{"formula": "SrSc2S4", "sg": "Pnma", "xc": "the study of doping limits (r²SCAN+rVV10, against HSE06's band edges)", "p-type Fermi level limit above Ev [eV]": -0.38, "n-type Fermi-level limit below EC [eV]": -0.54, "larger of the n-type and p-type doping limits [eV]": -0.38}
{"formula": "V5S6", "sg": "P-31c, trigonal", "xc": "DFT-r2SCAN", "D_calc [g cm⁻³]": 4.13, "signed distance to the hull of all other phases (positive above) [meV per atom]": -3, "E_coh [eV atom⁻¹]": 5.05}
{"formula": "K2Mo2O7", "sg": "P-1", "xc": "DFT-PBEsol", "bulk elastic modulus [GPa]": 25}
{"formula": "wurtzite CdTe", "sg": "P63mc", "xc": "DD-RSH-CAM with spin-orbit coupling", "calculated VBM–CBM gap [eV]": 1.7, "experiment": "CdTe (P63mc): band gap = 1.47 eV (film, UV-Vis absorption)"}